DFT results

| compound | symmetry | functional | result | lab value |
|---|---|---|---|---|
| cubic CdCs$_2$F$_6$Hg(210) slab | Fm-3m, cubic | r2SCAN | γ$_{surf}$ 0.46 J m⁻² | - |
| O$_4$PbW-III | - | HSE06 | calculated smallest valence-to-conduction band separation at the same k-point 4.29 eV | O4PbW (I41/a): optical gap = 4.3 eV (exciton peak from polarized reflectivity) |
| hexagonal Ni$_2$Si | P-62m, hexagonal | r2SCAN | calculated band gap 0.00 eV | Ni2Si (Pnma): band gap = 0 eV (metallic, no gap) |
| Al4As2S3 | Cc | r2SCAN+rVV10 | bulk modulus B 49 GPa | - |